Se5Sn3 (space group P-6m2) / r2SCAN+rVV10 / theoretical E_gap 0.00 eV
ordered In0.5Ga1.5S3 (space group Pc) / r2SCAN+rVV10 / theoretical E_gap 1.29 eV
MgB10H8 (space group C2/c) / DFT-HSE06 / theoretical E_gap 4.89 eV
FePt4Tm (space group F-43m) / DFT-r2SCAN (remark: 4f levels left out) / theoretical E_gap 0.00 eV
Ni2In-type CaF2 / an optimally tuned hybrid / theoretical E_gap 11.22 eV [measured: CaF2 (Fm-3m): band gap = 12.0 eV]
Cs3LiSi16Sr6 (space group I-42d) / DFT-HSE06 / theoretical E_gap 1.75 eV
O6RuY2Zn (space group P2_1/c) / DFT-HSE06 / theoretical E_gap 2.02 eV
BiLaO4Zn (space group P2_12_12_1) / r2SCAN+rVV10 / theoretical E_gap 2.98 eV
Ti6CN3 (space group P21/m) / DFT-r2SCAN / theoretical E_gap 0.00 eV
O4Pb2Re (space group Pbam) / DFT-HSE06 / theoretical E_gap 1.11 eV
BaFe2Hg3O12Os2 (space group Pn-3) / DFT-HSE06 / theoretical E_gap 1.78 eV
CaO6Pt3 (space group Cmmm) / DFT-HSE06 / theoretical E_gap 1.11 eV
PrY3H6 (space group R-3m) / r2SCANh (remark: 4f levels left out) / theoretical E_gap 0.00 eV
GeW3 (space group P4/nmm) / DFT-r2SCAN / theoretical E_gap 0.00 eV
Ca2Cu2Te3 (space group P-1), spin polarization neglected / DFT-r2SCAN / theoretical E_gap 0.00 eV
Na2Se3Sn2 (space group Cc) / DFT-HSE06 / theoretical E_gap 1.93 eV